Task: estimate the r2SCAN result for Re2Si (space group Pnma).
Answer: reflectivity at 58.4 nm (TDDFT) 46.1 %, reflectivity at 30.4 nm (TDDFT) 0.35 %, TDDFT absorption depth at 58.4 nm 5.6 nm and TDDFT absorption depth at 30.4 nm 46.1 nm

Task: estimate the r2SCAN result for YCaS$_{2}$ (space group R$\bar{3}$m).
Answer: minimum plasma energy over polarizations 3.89 eV, flat-surface absorptance averaged over the solar spectrum 46 %, localized surface plasmon resonance quality factor −ε$_{1}$/ε$_{2}$ at 633 nm 1.15, reflectivity at 633 nm 57 %, visible light transmittance of a film 10 nm thick 89 % and polarised reflectance contrast ΔR at 633 nm 32 points

Task: estimate the r²SCAN+rVV10 result for Y8C3I10 (space group C2/m).
Answer: current spin polarization (I$_{maj}$ − I$_{min}$)/(I$_{maj}$ + I$_{min}$) 0.0 %, r.m.s. velocity on the Fermi surface 3.37 10⁵ m/s, min. plasma freq. over all directions 0.34 eV, ρ$_{0λ}$ 75.5 10⁻¹⁶ Ω m², ρ$_{0λ}$ along the optimal transport axis 26.5 10⁻¹⁶ Ω m² and maximum plasma frequency 2.57 eV

Task: estimate the r²SCAN+rVV10, averaged at 300 K result for CrCl2 (space group Pnnm).
Answer: avg. m$_{h}$* 11.26 m0

Task: estimate the GW (G0W0@r²SCAN) result for Ra2LaTaO6 (space group C2/m).
Answer: calculated bandgap energy 5.32 eV

Task: estimate the r²SCAN+rVV10 result for PdCuCs$_{2}$I$_{5}$ (space group Pmm2).
Answer: calculated bandgap energy 0.71 eV

Task: estimate the r2SCAN result for YHgPb (space group P-62m).
Answer: average volume per atom 26.9 A^3/atom

Task: estimate the r²SCAN+rVV10 result for fluorite-type BaCl$_{2}$.
Answer: calculated E$_{g}$ (direct) 5.98 eV

When CaSb2O6 (P-31m) is measured, the volume is 13.27 Å³/atom (294 K, diffraction).
Task: estimate the r2SCAN result for CaSb$_{2}$O$_{6}$ (space group P6$_{3}$/mcm).
Answer: average volume per atom 13.6 A^3/atom

Q: What does r²SCAN+rVV10 give for Mg$_{2}$SbN$_{3}$ (space group Cmcm)?
A: The formation energy per atom is -0.49 eV/atom.

Task: estimate the r2SCAN result for NaSbF6 (space group P312).
Answer: static ε$_{r}$ 3.9

Q: What does r²SCAN+rVV10 give for Rb$_{2}$CsI$_{6}$Br (space group Cm)?
A: The lowest optical phonon frequency at Γ is 28 cm^-1 and the ω$_{max}$(Γ) with LO–TO splitting is 169 cm^-1.

Q: What does derived from perturbation theory for the dielectric response (r²SCAN) give for RaZrS3 (space group Pm-3m)?
A: The largest principal refractive index is 2.91 and the largest principal Born effective charge of Zr is 8.03 e.

Q: What does r2SCAN give for HBO$_{2}$ (space group Cc)?
A: The magnetic moment per atom is 0.00 μB/atom.

Task: estimate the r²SCAN+rVV10 result for ErOCl (space group R$\bar{3}$m).
Answer: average volume per atom 18.5 A^3/atom

Task: estimate the PBEsol result for Ni3In2S2 (space group R-3m).
Answer: electrical resistivity at 300 K 31.3 μΩ·cm

Task: estimate the r2SCAN result for Li$_{5}$As$_{2}$ (space group R$\bar{3}$m).
Answer: formation energy per atom -0.72 eV/atom

Q: What does r²SCAN+rVV10 give for CdY$_{4}$Cl$_{12}$ (space group C2/m)?
A: The calculated Kane energy E$_{P}$ of the lowest direct interband transition is 0.04 eV.

Q: What does LDA give for Ti$_{2}$BiRbO$_{6}$ (space group Imm2) (remark: without LO-TO splitting)?
A: The highest Γ-point phonon frequency is 809 cm^-1.

Task: estimate the r2SCAN result for Pt$_{3}$Li$_{5}$Sb$_{3}$ (space group I$\bar{4}$m2).
Answer: width of the transparency window above the lowest plasmon 0.00 eV, hyperbolic bandwidth 0.00 eV, CIELAB chroma 58, lightness in CIE L*a*b* colour space 78, a* 17 and b* 55

Q: What does optB86b-vdW give for In$_{2}$Bi$_{2}$Te$_{2}$Se$_{3}$ (space group R$\bar{3}$m)?
A: The formation energy per atom is -0.34 eV/atom.

Task: estimate the r2SCAN result for TlZr$_{3}$N (space group Pm$\bar{3}$m).
Answer: calculated density 8.90 g/cm³, cohesive energy per atom 5.63 eV/atom and N(E$_{F}$) 0.846 per eV per atom

Q: What does r2SCAN give for YLaCs$_{2}$S$_{4}$ (space group R$\bar{3}$m)?
A: The magnetic moment per atom is 0.00 μB/atom.

Task: estimate the PBEsol result for LiN (space group Pmmm).
Answer: ω$_{log}$ 32.4 meV and electron–phonon coupling constant times mean square phonon energy 640 meV²